- orthorhombic TiHfC in No. 65: r²SCAN+SOC calculated band gap 0.00 eV
- cubic BAs in F-43m, +0.8% uniaxial strain along [001]: DFT-PBE calculated band gap 1.16 eV [experiment: unstrained BAs (cubic (zinc blende), F-43m): band gap = 1.82 eV (single crystal, 300 K, UV-visible absorption)]
- α-Mg₃Sb₂: DFT-PBE (remark: doubtful: the gap is so narrow that the bands may be crossed or inverted) calculated band gap 0.07 eV [experiment: band gap = 0.82 eV (α, 298 K)]
- lonsdaleite Si, 2 GPa: GW (G₀W₀@PBE) calculated band gap 0.86 eV [experiment: Si (4H, P63/mmc) at ambient pressure: optical gap = 1.2 eV (single crystal)]
- tetragonal AlGa₂N₃ in No. 119: DFT-PBE calculated band gap 2.45 eV [experiment: AlGa2N3 (alloy, P63mc): band gap = 4.09 eV (film, photoluminescence peak)]
- c-BN: PBE0@PBE calculated band gap 6.49 eV [experiment: band gap = 6.4 eV (zincblende, 300 K, indirect)]
- trigonal InAl₂N₃ in No. 164: HSEsol calculated band gap 3.77 eV
- hexagonal MgNa₅ in No. 189: PBE+D4 calculated band gap 0.00 eV